Crystal & Symmetry & Case & experiment & Method & Remark & Result \\
\hline
Zr$_4$SiC & No. 74 & (001) in-plane biaxial strain of -0.8% & - & PBEsol & - & D(E) averaged from about 0.4 eV below to about 0.4 eV above E$_F$ 0.666 states/eV per atom; strain energy 0.972 meV per atom; ⟨σ$_∥$⟩ (tension positive) -0.879 GPa \\
Heusler SnCoCu$_2$ & - & at 8 GPa & - & TPSS & - & magnetization M 0.22 μB per atom \\
Nb$_3$SnPb$_2$O$_9$ & No. 123 & - & - & PBEsol & - & E$_f$ -2.05 eV/atom \\
OsPAs & No. 31 & - & - & HSEsol & - & computed VBM–CBM gap 1.35 eV \\
Zn$_2$HgCdS$_4$ & No. 156 & (0001) in-plane biaxial strain of +2.4% & - & PBEsol & - & ε$_{zz}$ (z normal to the (0001) plane) -1.746 % \\
Zr$_4$HfC$_2$N$_3$ & No. 8 & (001) in-plane biaxial strain of -0.8% & - & PET-MAD-S 1.6 (machine-learned potential) & - & volume per atom 12.3 Å^3/atom \\
TiSiC$_2$ & No. 115 & - & - & PBE0 & - & computed minimum direct band gap 2.332 eV \\
GeSnO$_4$ & No. 65 & - & - & PET-MAD-S 1.6 (machine-learned potential) & - & polycrystalline shear modulus in the Voigt-Reuss-Hill approximation 118.9 GPa; Young's modulus E in the Hill approximation 302.7 GPa; Poisson's ratio ν$_H$ in the Hill approximation 0.272; polycrystalline longitudinal elastic wave velocity v$_l$ 7.580 km s⁻¹; transverse wave speed c$_T$ in a polycrystalline solid 4.240 km s⁻¹; Debye temperature Θ$_D$ from the average sound velocity 638.1 K \\
AgNaSe & No. 139 & - & - & HSE06@PBE & - & computed VBM–CBM gap 2.43 eV \\
Mg2ZnO3 & P-6m2 & +2.4% uniaxial strain along [1-100] & - & PBE & - & frequency of the lowest Γ-point optical mode (negative values denote imaginary frequencies) 101.2 1/cm; average high-frequency dielectric constant 3.553; static refractive index n(0) averaged over directions 1.885 \\
LiF & No. 225 & uniaxially strained by +0.5% along [001] & unstrained LiF (Fm-3m): band gap 13.6 eV (direct, at zone centre) & HSE06@PBE & - & computed minimum direct band gap 11.01 eV \\
MoTiS$_4$ & No. 187 & - & - & PBE+D3(BJ) & - & a 3.219 Å; c lattice constant 11.86 Å; calculated density 4.246 g cm⁻³; average nearest-neighbor distance ⟨d$_{NN}$⟩ 2.410 Å; distance from titanium to the closest atom in its first coordination shell 2.406 Å; longest Ti–X distance (X = first-shell neighbor) 2.406 Å \\
ZrTe$_2$ & No. 164 & +3% (0001) biaxial strain, out-of-plane dimension fixed & - & PW91 & - & D(E) averaged from about 0.2 eV below to about 0.2 eV above E$_F$ 0.296 states/eV per atom; Fermi-surface average of v$_F$ 4.433 10⁵ m/s \\
c-BAs & - & shear strain of +2.25% between the [001] and [110] directions & unstrained BAs (zinc blende, F-43m): highest zone-centre phonon 698 cm⁻¹ (single crystal, 294 K, Raman spectroscopy) & PET-OMat-S (machine-learned potential) & without LO-TO splitting & highest optical phonon frequency at Γ 695 1/cm \\
Ti4CN3 & Pm-3m & on the lattice of Zr4CN3 & - & PBEsol & - & D(E) averaged from about 0.2 eV below to about 0.2 eV above E$_F$ 0.513 states/eV per atom \\
Ti$_2$Zr$_3$N$_5$ & No. 12 & shear strain of +4.5% between the [001] and [010] directions & - & PBEsol & - & D(E) averaged from about 0.2 eV below to about 0.2 eV above E$_F$ 0.386 states/eV per atom; strain energy 13.68 meV per atom; shear stress component 8.963 GPa \\
PbBi5 & P-62m & at 3 GPa & - & PBEsol & - & volume per atom 28.7 Å^3/atom \\
RuFeCr$_2$N & No. 123 & at 1.5 GPa & - & r2SCAN & - & volume per atom 10.5 Å^3/atom \\
AlMo$_3$C$_2$ MAX phase & - & (0001) in-plane biaxial strain of +1.2% & - & r2SCAN+rVV10 & - & computed VBM–CBM gap 0.00 eV \\
PbHg2SeTe2 & Imm2 & - & - & MACE-MPA-0 (machine-learned potential) & - & E$_f$ -0.22 eV/atom \\
Al$_2$GaInAsSb$_3$ & No. 6 & +2% [010] uniaxial strain, lateral dimensions fixed & - & PBEsol & doubtful: the gap is so narrow that the bands may be crossed or inverted & computed VBM–CBM gap 0.06 eV \\
NbTaC$_2$ & No. 174 & - & - & WC & - & E$_f$ -0.12 eV/atom \\
Ti$_3$ZrSi$_3$Ge & No. 6 & - & - & r2SCAN & - & D(E) averaged from about 0.2 eV below to about 0.2 eV above E$_F$ 0.260 states/eV per atom \\
CrMoB2 & I-4m2 & - & - & MACE-MPA-0 (machine-learned potential) & - & volume per atom 9.4 Å^3/atom \\